How well do first-principles methods describe BaInGeH (P3m1)?

Lattice constant a. Calculations give 4.545 Å with hybrid DFT (HSE06). In the lab it is 4.535 Å (powder neutron diffraction).

Lattice constant c. Calculations give 5.34 Å with hybrid DFT (HSE06). Experiment gives 5.279 Å (powder neutron diffraction).